Simulation summary

[HSE06@PBE] W2S3Se, neutral Se-on-S antisite (site 3 of 3) in a sheet, 36-atom cell: calculated widest gap near the Fermi level = 2.439 eV, calculated gap between filled and empty levels = 2.439 eV
[DFT (PBEsol)] Si3GeO8 (space group P1), neutral O vacancy (site 2 of 8), 24-atom cell, from the pure elements: defect formation energy = 4.20 eV
[PET-OMat-S (machine-learned potential)] Ag, Cd on a lattice site (Cd_{Ag}), 1 in every 27 substituted: substitution energy = -0.28 eV
[DFT (r2SCAN)] InGa2Sb3 (space group Cm, no. 8), (010) face, 20.2 Å thin film: mean distance to the nearest neighbour = 2.678 Å, distance between the film's outermost nuclei = 18.49 Å, shortest distance between two atoms = 2.632 Å
[PBE+D3(BJ)] Ba7Ga4As9 (space group Pmmn, no. 59): density of states within about 0.4 eV of the Fermi level = 0.085 states/eV per atom
[HSE06@PBE] AlN (space group F-43m), (110) surface, 7.8 Å film: calculated smallest direct gap = 4.041 eV [experiment: AlN (F-43m): smallest direct gap = 5.93 eV (film, spectroscopic ellipsometry)]
[DFT-LDA] Ga3AsSb2 (space group P3m1, no. 156), Mg at the Ga position (Mg_{Ga}) (next to 3 As and 1 Sb), 1 in every 12 substituted: density of states within about 0.4 eV of the Fermi level = 0.142 states/eV per atom
[DFT-LDA] InGaZnO4 (space group R3m, no. 160), Cd at the Ga position (Cd_{Ga}), 1 in every 4 substituted (remark: doubtful: the moment doesn't fit the electron count, so bands are partly filled on this k-mesh): net spin moment of the cell = 0.788 μB, largest spin moment on one atom = 0.118 μB
[PBE+D3(BJ)] TaWS2Se2 (space group P3m1), neutral Ta-on-W antisite, 24-atom cell, from the pure elements: defect formation energy = -0.75 eV
[HSE06@PBE] beta-InSe (space group P63/mmc), sheet, 1 layer: calculated band gap = 2.29 eV [experiment: bulk InSe (P63/mmc): band gap = 1.34 eV (12 K, photoluminescence)]
[DFT (r2SCAN)] HfZr2TiO8 (space group I-42m, no. 121): calculated widest gap near the Fermi level = 3.849 eV, calculated gap between filled and empty levels = 3.849 eV
[RPBE] MgMnGe (space group P4/nmm, no. 129): density of states within about 0.2 eV of the Fermi level = 0.575 states/eV per atom, spin polarisation near the Fermi level = -30.24 %, largest spin moment on one atom = 2.242 μB [experiment: ordered moment = 3.3 μB (for Mn, give or take 0.1, if the moments lie in the basal plane, at 2 K, by neutron diffraction)]
[MACE-MPA-0 (machine-learned potential)] Au4In4Sn3Sb (space group Pm, no. 6): bulk modulus = 61 GPa
[HSE06@PBE] Ge3Si3N8 (space group C2, no. 5): calculated widest gap near the Fermi level = 4.226 eV, calculated gap between filled and empty levels = 4.226 eV
[DFT (PBEsol)] hexagonal La2O3 (space group P-3m1), neutral La vacancy, 30-atom cell, La-rich: defect formation energy = 12.65 eV
[DFT (PBEsol)] LiAlF4, (110) film, about 9 Å thick, with hydrogen in place of the outermost fluorine: height between the outermost atoms = 8.627 Å, distance from a replaced site to the nearest atom of the rest of the film = 1.580 Å
[DFT (PBEsol)] wurtzite CdS (space group P63mc), Ga substituting for Cd, 1 in 18: calculated widest gap near the Fermi level = 0.994 eV, calculated gap between filled and empty levels = 0.000 eV [experiment: undoped CdS (P63mc): band gap = 2.42 eV]
[DFT-LDA] Ag5SnPbO6 (space group P312, no. 149): density of states within about 0.4 eV of the Fermi level = 0.126 states/eV per atom
[DFT (PBE)] HgCd2S2Se (space group P3m1, no. 156): lattice constant a = 4.272 Å, lattice constant c = 10.48 Å, density = 5.698 g/cm³, mean distance to the nearest neighbour = 2.600 Å, shortest distance between two atoms = 2.579 Å
[DFT (PBEsol)] KH2OBr2Cl (space group Pc, no. 7): mean distance from Br to its 2 nearest neighbours = 2.637 Å, mean distance from Cl to its 2 nearest neighbours = 2.326 Å
[DFT (PBE)] LuAuSn (space group F-43m, no. 216), (110) face, 11.8 Å thin film: surface energy = 1.19 J/m²
[DFT (PBEsol)] TiTaCN (space group R3m), (11-20) surface, 6.1 Å film: mean distance to the nearest neighbour = 2.049 Å, distance between the film's outermost nuclei = 4.670 Å, shortest distance between two atoms = 1.986 Å
[DFT (PBE)] CdHg4S5 (space group I-4m2) (remark: doubtful): elastic constant C44 = 23.86 GPa, Poisson's ratio (Hill average) = 0.362, longitudinal speed of sound in a polycrystal = 3.281 km/s, transverse speed of sound in a polycrystal = 1.526 km/s, elastic Debye temperature = 170.9 K
[DFT (PBE)] beta-Si3N4, C at the N position (C_{N}) (site 2 of 2), C doping level: 12.5%: net spin moment of the cell = 1 μB, largest spin moment on one atom = 0.373 μB